First-principles data

Crystal  Symmetry  System  Method  Remark  Result  expt.
La3Pd2Sn4(010) surface  C2/m, no. 12  9.4 Å film  HSE06  doubtful: it includes the strain energy of another functional's geometry  surface energy 1.00 J m-2  -
Ga8PAs4Sb3  Cm, no. 8  neutral antimony antisite on the arsenic site (Sb_As) (site 2 of 4), 32-atom cell, from the pure elements  PET-MAD-S 1.6 (machine-learned potential)  -  E_f 0.49 eV  -
Pt3In7  Im-3m, no. 229  -  r2SCAN  -  lattice parameter a 9.504 Å  a = 9.427 Å (293 K, diffraction)
Co2PtNi2  I4/mmm, no. 139  -  PBEsol  without LO-TO splitting  maximum zone-center phonon frequency (no LO-TO splitting) 264 1/cm  -
CdHgS2(10-10) surface  R-3m, no. 166  5.9 Å film  r2SCAN+D3(BJ)  -  CBM depth below vacuum 4.02 eV  -
Ag4CuNiAl2Te8  C2  -  PBEsol  -  average volume per atom 28.1 A^3/atom  -
Ti3FeS6  P-31c, no. 163  neutral native titanium interstitial (Ti_i), 40-atom cell, from the pure elements  r2SCAN-L  doubtful: it includes the strain energy of another functional's geometry  E_f -2.04 eV  -
La3PdIn11  P4/mmm, no. 123  neutral indium vacancy defect (Vac_In) (site 3 of 4), 30-atom cell  BEEF-vdW  -  electronic density of states near the Fermi level (within about 0.4 eV) 0.508 states/eV per atom  -
Ba3PbV2O8  Amm2, no. 38  -  r2SCAN  -  heat of formation -2.67 eV/atom  -
In6PAs3Sb2  P-4m2  -  HSEsol  -  calculated occupied-unoccupied gap 0.112 eV  -
RbMgIrCl6  P312  neutral Mg interstitial, 27-atom cell, from the pure elements  r2SCAN  -  E_f -0.77 eV  -
RbAu2PSe4(001) surface  I222, no. 23  13.1 Å film  HISS  -  CBM depth below vacuum 3.21 eV  -